MgMn₅Cl₁₂ (C2/m) was studied in r2SCAN+U+rVV10, where its mean atomic volume equals 22.7 Å^3/atom. C₁₄H₂₂O₄ (P2₁) was studied in r2SCAN+rVV10, where its mean atomic volume equals 7.5 Å^3/atom. Within r2SCAN, VRu₂Rh₅ (Fmm2) is found to have a mean atomic volume of 13.5 Å^3/atom. FePdSb₆ (C2/m) was studied in r2SCAN, where its mean atomic volume equals 24.7 Å^3/atom. MnVF6 (P-1) was studied in r2SCAN+U, where its mean atomic volume equals 13.2 Å^3/atom. Within r2SCAN+rVV10, Sr₂YHfAs₄ (P2/m) is found to have a mean atomic volume of 25.9 Å^3/atom. As measured, AgNO2 (Imm2) has a volume of 14.10 Å³/atom (diffraction). Within r2SCAN+rVV10, AgNO2 (C2) is found to have a mean atomic volume of 12.7 Å^3/atom. Ca₄YTe₅ (I4/mmm) was studied in r2SCAN+rVV10, where its mean atomic volume equals 31.1 Å^3/atom.